Simulation summary

* HfSiO4 (C2/m), on the lattice of HfTiO4: PBE (remark: without LO-TO splitting) highest-frequency Γ mode without LO–TO splitting 704 cm^-1; vs experiment: unstrained HfSiO4 (I41/amd): highest zone-centre phonon = 1022 cm⁻¹ (powder, Raman spectroscopy)
* AlCdInO4 (R3m, #160): SevenNet-l3i5 (machine-learned potential) (remark: without LO-TO splitting) highest-frequency Γ mode without LO–TO splitting 653 cm^-1